{"compound": "fergusonite NbYO₄", "method": "rev-vdW-DF2", "ρ_calc [g/cm^3]": 5.52, "signed distance to the hull of all other phases (positive above) [meV/atom]": -105, "measured": "density = 5.52 g/cm³"}
{"compound": "Ti₃La₄O₁₂", "space_group": "R3̄", "method": "r²SCAN+rVV10", "ΔEf [eV/atom]": -3.72}
{"compound": "La₂SiP", "space_group": "Cmcm", "method": "hybrid DFT (HSE06)", "calculated band gap Eg [eV]": 0.00}
{"compound": "SnNiMn", "space_group": "F4̄3m", "system": "(1 1 0) facet", "method": "DFT (r2SCAN)", "surface energy σ [J/m2]": 1.31}
{"compound": "Nb₂BaO₆", "space_group": "C222₁", "method": "r²SCANh", "high-frequency dielectric constant ε∞": 4.60, "frequency of the softest optical mode at the Brillouin-zone center [cm⁻¹]": 43, "max. Gamma-point phonon frequency (incl. LO/TO splitting) [cm⁻¹]": 921}
{"compound": "Al₁₀Ru₂Gd", "space_group": "Cmcm", "method": "DFT (r2SCAN)", "B0 [GPa]": 123}
{"compound": "BiGaLaSb", "space_group": "C222₁", "method": "DFT (r2SCAN)", "red-green coordinate a* minus yellow-blue coordinate b*": 1.9}
{"compound": "HgZnSn2As4", "space_group": "I-4", "method": "HSE06+D3", "volume per atom [Å^3/atom]": 25.7}
{"compound": "Ga₆Mn₅", "space_group": "C2/m", "method": "r²SCAN+DMFT at 600 K with a fixed double counting", "sensitivity of the electrical resistivity to a factor-of-ten decrease in the assumed scattering rate [%]": 2, "DMFT-calculated S²/ρ in the PM phase at 600 K [μW/(cm K²)]": 0.0, "paramagnetic DMFT electronic thermal conductivity at 600 K [W/(m K)]": 7.6}
{"compound": "Ti10Ge3As3", "space_group": "P-62m", "method": "DFT (r2SCAN)", "G [GPa]": 63, "modulus of elasticity [GPa]": 165}
{"compound": "W₃Ti", "space_group": "Fm3̄m", "method": "DFT (r2SCAN)", "B0 [GPa]": 262}
{"compound": "rock-salt MgSe", "space_group": "Fm3̄m", "method": "hybrid DFT (HSE06)", "ΔEf [eV/atom]": -1.40, "measured": "formation enthalpy = -272 kJ/mol, or -1.41 eV/atom (NaCl type (B1), 298 K)"}
{"compound": "GaLaTe₂", "space_group": "P2₁/m", "method": "r²SCAN+rVV10", "LTC in the direction of easiest heat flow at 300 K from the phonon Boltzmann equation at the r2SCAN level [W/(m K)]": 1.08}
{"compound": "LiSm2OsO6", "space_group": "P21/c", "method": "DFT (r2SCAN)", "B0 [GPa]": 132}
{"compound": "ordered MgTe₀.₅Se₀.₅", "space_group": "R3m", "method": "hybrid DFT (HSE06)", "calculated lowest direct bandgap [eV]": 2.61, "ρ_calc [g/cm^3]": 3.54, "signed distance to the hull of all other phases (positive above) [meV/atom]": 29}
{"compound": "Sc3GaO", "space_group": "Pm-3m", "method": "DFT (r2SCAN)", "ρ_calc [g/cm^3]": 4.49, "signed distance to the hull of all other phases (positive above) [meV/atom]": -27, "atomisation energy per atom [eV/atom]": 5.19, "DOS at EF [per eV per atom]": 0.58}
{"compound": "SiTeSe", "space_group": "P2₁/c", "method": "r²SCAN+D4", "B0 [GPa]": 13}
{"compound": "SnAl₂Te", "space_group": "I4̄2d", "method": "Boltzmann equation in r²SCAN+rVV10", "wave-like tunneling fraction of the lattice thermal conductivity at 300 K from the Boltzmann transport equation with r2SCAN [%]": 0.84, "κph anisotropy ratio (max/min, 300 K, r2SCAN-BTE)": 1.16, "κ_lat along the lowest-conductivity axis (T = 300 K, BTE, r²SCAN) [W/(m K)]": 16.67, "average frequency-normalised phonon linewidth at 300 K (Boltzmann transport, r2SCAN) [%]": 0.69, "isotropic average of the lattice thermal conductivity tensor at 300 K (Boltzmann transport, r2SCAN meta-GGA) [W/(m K)]": 18.41}
{"compound": "CrB-type ZrAl", "space_group": "Cmcm", "method": "DFT (r2SCAN)", "ρ_calc [g/cm^3]": 5.00, "signed distance to the hull of all other phases (positive above) [meV/atom]": 22, "atomisation energy per atom [eV/atom]": 5.16, "DOS at EF [per eV per atom]": 0.58, "measured": "density = 5.02 g/cm³ (X-ray density, Guinier X-ray diffraction)"}
{"compound": "Zn3BeSe4", "space_group": "P-43m", "system": "temperature: 300, grain: 20, mass of: Be, mass: 65.4", "method": "Boltzmann equation in r²SCAN, with Be's mass set to 65.4", "wave-like tunneling fraction of the lattice thermal conductivity at 300 K from the Boltzmann transport equation in r2SCAN with the mass of one element altered [%]": 1.32, "four-phonon contribution to the total scattering rate of heat-carrying phonons at 300 K with one element's mass modified (BTE, r2SCAN) [%]": 12.5, "mean free path above which phonons carry half of the heat at 300 K (Boltzmann transport equation, r²SCAN, altered mass for one element) [nm]": 108.3, "r2SCAN phonon thermal conductivity in the a direction at 300 K from Boltzmann transport theory with one element's mass artificially altered [W/(m K)]": 15.40, "κl,b (300 K, BTE, r2SCAN, mass substitution on one element) [W/(m K)]": 15.40, "c-axis lattice thermal conductivity at 300 K from the Boltzmann transport equation in r2SCAN with the atomic mass of one element altered [W/(m K)]": 15.40}
{"compound": "Fe3Ir", "space_group": "Fm-3m", "method": "DFT (r2SCAN)", "ρ_calc [g/cm^3]": 11.74, "signed distance to the hull of all other phases (positive above) [meV/atom]": 7, "atomisation energy per atom [eV/atom]": 5.44, "DOS at EF [per eV per atom]": 0.28}
{"compound": "BiErCl₆", "space_group": "Amm2", "method": "hybrid DFT (HSE06)", "remark": "4f levels left out", "calculated lowest direct bandgap [eV]": 4.26, "calculated Eg (with SOC) [eV]": 3.34}
{"compound": "CdBeGe₂Sb₄", "space_group": "I4̄", "method": "DFT (r2SCAN)", "G [GPa]": 31, "modulus of elasticity [GPa]": 77}
{"compound": "NbS", "space_group": "P6̄m2", "system": "pH: 7", "method": "a Pourbaix diagram (r²SCAN, with tabulated energies of ions and oxides)", "aqueous decomposition free energy ΔG_pbx at 1.23 V and pH 7 [eV/atom]": 6.90, "dissolved plus gaseous atom fraction on an O- and H-free basis (pH = 7, E = 1.23 V) [%]": 50, "V(O-containing solid products)/V(parent) at pH 7, E = 1.23 V": 1.4}